At the MACE-MPA-0 (machine-learned potential) level, A15 PtMo3 (space group #223) shows a mean atomic volume of 16 A^3/atom. Experimentally, it has a volume of 15.50 Å³/atom (diffraction).
At the r2SCAN level, tetragonal Ni2HfB2 (space group #139) shows a N(E) within ~0.2 eV of E_F of 0.511 states/eV per atom, a ħω_p (directional average) of 4.912 eV, a ħω_p,ab of 3.886 eV, an ω_p ∥ c of 6.494 eV, a direction-averaged ρλ of 10.48 10⁻¹⁶ Ω m² and a product of resistivity and electron mean free path in the ab plane of 14.43 10⁻¹⁶ Ω m².
According to PET-MAD-S 1.6+D3(BJ) (machine-learned potential), InAl4Sb4P (space group Cm) has a lowest zone-centre optic mode frequency (negative when imaginary) of 41.08 cm^-1.
At the HSE06 level, monoclinic CdKClBr2 (space group #11) shows a calculated smallest valence-to-conduction band gap at the same k-point of 4.361 eV.
At the mBJ level, tetragonal HfZnCu2S4 (space group #121) (ε_biax = +1.6% in the (001) plane, all other strains zero) shows a calculated VBM–CBM gap of 1.6 eV.
At the PBE0-1/3 level, monoclinic Sb2SO6 (space group #15) (biaxially strained by -0.75% in the (010) plane) shows a calculated smallest valence-to-conduction band gap at the same k-point of 5.872 eV.
According to HSE06, hexagonal Ag3Ni2Ti3 (space group #189) has a mean atomic volume of 15 A^3/atom.
At the r2SCAN+D3(BJ)-ATM level, tetragonal Zn2CdMgSe4 (space group #121) shows an electron effective mass m* of 0.15 mₑ.
According to r2SCAN, Ti4IrCu3 (space group P4mm) has a N(E) within ~0.2 eV of E_F of 0.670 states/eV per atom.
At the r2SCAN+SOC level, monoclinic SnThK2S4 (space group #10) shows a formation energy from the elements of -1.6 eV/atom.
According to PBEsol, cubic YLaIn4 (space group #216) has a bulk modulus of 65 GPa.
At the r2SCAN level, tetragonal Co2CaSi2 (space group #139) (biaxially strained by +2.4% in the (001) plane) shows a unit-cell parameter a of 3.959 Å, a cell length c of 9.709 Å, a density of 4.674 g/cm^3, a mean nearest-neighbour distance of 2.438 Å, a shortest bond length from Si to its first coordination sphere of 2.275 Å and a longest Si bond length in the first coordination shell of 2.275 Å. Measurements on unstrained Co2CaSi2 (I4/mmm) find a = 3.92, c = 9.92 Å.
According to PET-OMAD-S+D3(BJ) (machine-learned potential), rhombohedral Zr3SeS5 (space group #146) (ε_biax = +1% in the (0001) plane, all other strains zero) has a lowest zone-centre optic mode frequency (negative when imaginary) of 78.94 cm^-1.
At the r2SCAN level, trigonal ZnHg2MgTe4 (space group #156) (sheared by +2.25% between the [11-20] and [0001] axes) shows an elastic strain energy of 0.656 meV atom⁻¹ and a shear stress σ_s of 0.281 GPa.
At the r2SCAN+rVV10 level, B2 AlIr (biaxially strained by +2.25% in the (110) plane) shows a N(E) within ~0.2 eV of E_F of 0.299 states/eV per atom, a Fermi velocity averaged over the Fermi surface of 3.563 10⁵ m/s, an elastic strain energy of 18.27 meV atom⁻¹ and an average in-plane normal stress (+ tensile, − compressive) of 9.136 GPa.
According to SevenNet-l3i5 (machine-learned potential), perovskite ScGdO3 (+2% uniaxial deformation along [100]) has a mean atomic volume of 13 A^3/atom. As measured, unstrained ScGdO3 (Pnma) has a volume of 12.47 Å³/atom (diffraction).
At the HSE06 level, trigonal Zn2AgAu2Ca (space group #164) (biaxially strained by -2% in the (0001) plane) shows a N(E) within ~0.2 eV of E_F of 0.329 states/eV per atom, an elastic strain energy of 8.547 meV atom⁻¹ and an average in-plane normal stress (+ tensile, − compressive) of -3.631 GPa.
At the rVV10 level, tetragonal Bi2OS2 (space group #129) (biaxially strained by +3% in the (001) plane) (remark: without LO-TO splitting) shows a highest-frequency Γ mode without LO–TO splitting of 424 cm^-1.
According to HISS+SOC, CaZn3Se4 (space group R3m) has a calculated VBM–CBM gap of 2.5 eV.
At the PET-OMAD-S (machine-learned potential) level, tetragonal RuV2 (space group #139) shows a second-order elastic constant C44 of 101.4 GPa, an isotropic Poisson ratio (VRH) of 0.310, an aggregate compressional wave velocity V_P of 6.489 km/s, a v_t (polycrystal) of 3.402 km/s and a Debye temperature from elastic constants of 482.3 K.
According to HSE06, trigonal Ca3Sb2 (space group #164) has a calculated smallest valence-to-conduction band gap at the same k-point of 1.566 eV.
According to SCAN, orthorhombic Ti2Na2RbCsO6 (space group #38) (remark: doubtful: it includes the strain energy of another functional's geometry) has a ΔE_mix vs. Cmcm CsNaTiO3 and Cmcm RbNaTiO3 of 3.020 meV atom⁻¹.
According to r2SCAN, monoclinic FeV2NbTi2 (space group #12) (biaxially strained by -1.5% in the (100) plane) has an elastic strain energy of 5.818 meV atom⁻¹ and an average in-plane normal stress (+ tensile, − compressive) of -4.094 GPa.
At the SevenNet-0 (machine-learned potential) level, tetragonal Sb2O2Se (space group #139) shows a mean atomic volume of 17 A^3/atom.